Simulation summary

Compound	Space group	Theory	Remark	V/N [Å3/atom]	experiment
Fe1 N1	Fm-3m	PBE	not the ground state; doubtful	8.3	Fe1 N1 (F-43m): volume 9.99 Å³/atom (diffraction)